Sc2RuSn (Fm-3m) / r²SCAN / net spin moment: 0.0 μB/atom
CoGa2 (P4/mmm) / r2SCAN+rVV10 / net spin moment: 0.0 μB/atom
rhombohedral AsCsPPa (#166) / r²SCAN / net spin moment: 0.0 μB/atom
tetragonal BeF<sub>4</sub>Mg (#141) / r²SCAN / net spin moment: 0.0 μB/atom
monoclinic C<sub>6</sub>Zr<sub>7</sub> (#12) / r²SCAN / net spin moment: 0.0 μB/atom
Bi2OS2 (P4/nmm) / r2SCAN+D4 / net spin moment: 0.0 μB/atom
CrTe2 (P3m1) / r2SCAN+rVV10 / net spin moment: 0.1 μB/atom; vs experimental value: CrTe2 (P-3m1): saturation moment per atom = 0.7 μB (magnetisation)
hexagonal InMg<sub>2</sub>Pt (#194) / r²SCAN / net spin moment: 0.0 μB/atom
orthorhombic AlAs<sub>2</sub>Cs<sub>2</sub>Li (#72) / optB86b-vdW / net spin moment: 0.0 μB/atom
triclinic AlGaGdO<sub>6</sub>Y (#2) / HSE06 (remark: the magnetic order is undecided) / net spin moment: 0.0 μB/atom
ZrNbCu2GeSi (I4mm) / r²SCAN / net spin moment: 0.0 μB/atom
orthorhombic vanadyl molybdate (#62) / r²SCAN / net spin moment: 0.0 μB/atom
tetragonal Cu<sub>2</sub>Ga<sub>2</sub>P<sub>4</sub>S<sub>4</sub>Si<sub>3</sub> (#81) / HSE06 / net spin moment: 0.0 μB/atom
monoclinic CrGaO<sub>3</sub> (#15) / r2SCAN+U / net spin moment: 0.0 μB/atom
tetragonal perovskite O<sub>3</sub>PbV / r²SCAN / net spin moment: 0.0 μB/atom
orthorhombic F<sub>5</sub>Mo<sub>2</sub>O<sub>4</sub>Rb (#44) / HSE06+D3 / net spin moment: 0.0 μB/atom